Calculations on TiV2As3 [Pmc2_1] with DFT-r2SCAN yield a plasma frequency ωp of 1.18 eV, an rms Fermi velocity ⟨v_F²⟩^(1/2) of 1.75 ×10⁵ m/s, a ρλ of 69.8 ×10⁻¹⁶ Ω m², an ωp,min of 0.44 eV, a maximum plasma frequency of 1.56 eV and a figure of merit ρλ along the optimal transport axis of 42.1 ×10⁻¹⁶ Ω m². Calculations on In4BrCl3 [Pmn2_1] with r2SCAN+rVV10 yield an E_f of -0.91 eV/atom. Calculations on Sc2ZrSe [Cmcm] with DFT-r2SCAN yield a calculated energy band gap of 0.00 eV. With DFT-HSE06, we obtain for NiHf2N2 [I4/mmm] a calculated energy band gap of 0.00 eV. With r2SCAN+U, we obtain for MnGaF5·2H2O [Imma] an elastic constant C44 of 32.0 GPa, an elastic constant C55 of 31.8 GPa and an elastic constant C66 of 37.8 GPa. Calculations on Ni2FeS4 [Fd-3m] with r2SCAN+SOC yield a Ni orbital magnetic moment (spin quantization axis along a) of 0.045 μB and a Fe orbital magnetic moment (spin quantization axis along a) of 0.037 μB. Experimentally, BaLu2CuO5 (Pnma) has a volume of 13.18 Å³/atom (diffraction). Calculations on BaLu2CuO5 [Pnma] with DFT-r2SCAN yield a volume per atom of 13.1 Å³ per atom. Calculations on Cu2ZrTe2Se [C2/m] with DFT-r2SCAN yield an average QTAIM atomic volume of Cu of 14.8 Å³, an average QTAIM atomic volume of Zr of 14.6 Å³, an average QTAIM atomic volume of Te of 36.4 Å³ and an average QTAIM atomic volume of Se of 30.5 Å³. With r2SCAN+rVV10, we obtain for NiAsTe4 [P2/m] an elastic constant C44 of 15.2 GPa, an elastic constant C55 of 11.4 GPa, an elastic constant C66 of 11.0 GPa, an elastic constant C15 of -5.2 GPa, an elastic constant C25 of -3.5 GPa and an elastic constant C35 of -8.8 GPa. Calculations on ScMg2Sn3 [Cmmm] with DFT-r2SCAN yield an elastic constant C11 of 71.9 GPa, an elastic constant C12 of 59.3 GPa, an elastic constant C13 of 44.3 GPa, an elastic constant C22 of 72.3 GPa, an elastic constant C23 of 39.6 GPa and an elastic constant C33 of 108 GPa. Calculations on K2NaMgBr5 [Cmc21] with r2SCAN+rVV10 yield a convex hull distance ΔE_hull of 30 meV atom⁻¹, an E_coh of 3.19 eV/atom and a density ρ of 3.27 g/cc. With r2SCAN+rVV10, we obtain for Cs2GeH4 [P2_1/m] a shortest Ge–H distance of 1.59 Å and a shortest Cs–H distance of 2.81 Å. Calculations on La3Ru2Zn9 [Immm] with DFT-r2SCAN yield a volume per atom of 18.8 Å³ per atom. With DFT-r2SCAN, we obtain for La12Co5Sb [Immm] a number of electrons in occupied 5d states per La atom of 2.3, a band center ε_5d − EF of occupied La states of -1.54 eV, a number of electrons in occupied 4f states per La atom of 0.2, a band center ε_4f − EF of occupied La states of -1.23 eV, a number of electrons in occupied 3d states per Co atom of 7.9 and a band center ε_3d − EF of occupied Co states of -1.48 eV. Calculations on Sc3Au2Zn2 [Cmmm] with DFT-r2SCAN yield an average QTAIM atomic volume of Sc of 11.6 Å³, an average QTAIM atomic volume of Au of 28.2 Å³ and an average QTAIM atomic volume of Zn of 18.3 Å³. Calculations on Cs2LiCr(CN)6 [Fm-3m] with DFT-r2SCAN yield a conduction-band effective mass of 2.10 mₑ.